First-principles data

AM05 run on tetragonal yttrium tantalum germanide (YTaGe) (P4/nmm, tetragonal) finished: enthalpy of formation = -0.64 eV atom⁻¹
revM06 run on B8 baria, (11-20)-plane biaxial strain: -2.4% finished: computed smallest valence-to-conduction band gap at the same k-point = 5.384 eV, median photon energy of the optical transitions = 11.12 eV [observed: unstrained BaO (NaCl type, Fm-3m): smallest direct gap 3.98 eV (single crystal, 2 K, direct gap at X point)]
DFT-LDA run on TiCr2Pt9 (P4/mmm) finished: near-Fermi-level density of states (DOS, window half-width ≈ 0.4 eV) = 0.903 states/eV per atom, electron spin polarization in an energy window around E_F = 51.50 %, largest single-site spin moment (m_max) = 2.770 Bohr magnetons
GGA-PBEsol run on rhombohedral HfNbCSi (R3m, rhombohedral) finished: enthalpy of formation = -0.63 eV atom⁻¹
GGA-PBEsol run on tetragonal intermetallic MoRh3Al2 (P4/mmm, tetragonal), uniaxially strained by -0.75% along [001] (remark: doubtful: the average over energy may be far from the value at the Fermi level itself, and can even change the other way) finished: near-Fermi-level density of states (DOS, window half-width ≈ 0.2 eV) = 0.361 states/eV per atom
vdW-DF-C09 run on Fe7Pt (Pmmm) (remark: doubtful: it includes the strain energy of another functional's geometry) finished: enthalpy of formation = 0.01 eV atom⁻¹
PBEsol+DMFT run on hexagonal potassium niobium vanadium sulfide (K2NbVS4) (P-6m2, hexagonal) finished: highest long-lived on-site d-electron moment in the paramagnetic (PM) phase = 0.160 Bohr magnetons, largest unscreened (instantaneous) d-shell local moment = 1.884 Bohr magnetons
HSE06+D3 run on monoclinic C4S6 (P21/c, monoclinic), (010)-plane biaxial strain: -3% finished: volume = 20.1 Å³/atom [observed: unstrained C4S6 (P21/c): volume 19.03 Å³/atom (293 K, diffraction)]